Computed values

formula & space group & measured & theory & volumetric mass density [g/cm^3] & average nearest-neighbor distance [Å] & lattice constant a [Å] & unit-cell parameter b [Å] & lattice parameter c [Å] & ⟨d$_{NN}$⟩ (Ge site, 4-fold coordination) [Å] \\
\hline
Ge2 N2 O1 & Cmc2$_1$ & a = 9.312, b = 5.755, c = 5.105 Å (diffraction, on the paper's own axes) & PBE & 4.399 & 1.804 & 9.434 & 5.847 & 5.181 & 1.831 \\